Calculations on GeSb$_{2}$SeTe$_{3}$ [#160] with DFT-HSE06 (remark: doubtful: the step to a band edge, which was taken from another method's bands, may not hold here) yield a calculated minimum direct band gap of 0.461 eV.

Calculations on the (110) surface of α-Sn [Fd-3m] (9.5 Å film, hydrogen-capped) with DFT (LDA) yield a calculated minimum direct band gap of 0.578 eV. When bulk Sn (Fd-3m) is measured, the band gap is 0 eV (at an unstated temperature).

Calculations on a (10$\bar{1}$0)-cut slab of VP (vanadium monophosphide) (about 8 Å thick, with Se for the outermost P) with DFT (LDA) (remark: doubtful) yield a net spin moment of 0.0 μB/atom.

Calculations on the (10$\bar{1}$0) face of Au$_{2}$CuSn$_{3}$ [#164] (7.4 Å film) with DFT-PBEsol yield a work function φ of 4.3 eV.

With DFT-PBEsol, we obtain for the (010) face of Y$_{2}$AlSnSi$_{2}$ [#12] (8.3 Å film) an E$_{surf}$ of 1.1 J/m².

With PBE+D3(BJ), we obtain for a 2D sheet of SbBr$_{3}$ (antimony(III) bromide) [#148] (3 layers) an electron affinity χ of 4.2 eV.

With PET-MAD-S 1.6 (machine-learned potential), we obtain for Cu substituting for Au in LaAu [Cmcm] (under -0.5% of biaxial strain in the (001) plane, 1 in 12) a substitution energy of 1.5 eV.

With TPSS, we obtain for a sheet of WMoS4 an ionization energy of 5.9 eV.